DFT results

## ordered SnS0.5Se1.5 (Cm), 2D slab, thickness of 2 layers
HSE06@PBE results
remark: doubtful
ionization energy: 6.41 eV

## ordered InSe0.5S0.5 (P-3m1), 2D slab, thickness of 3 layers
r2SCAN+D3(BJ) results
remark: doubtful
ionization energy: 6.09 eV

## Ge2SSe (P21/m), sheet, 1 layer
SCAN results
ionization energy: 4.79 eV
experiment: Ge2SSe (alloy, Pnma): ionisation energy = 5.6 eV (XPS)

## ordered GaTe0.5Se0.5 (P3m1), 2D slab, thickness of 2 layers
PBE+D3(BJ) results
remark: doubtful
ionization energy: 5.43 eV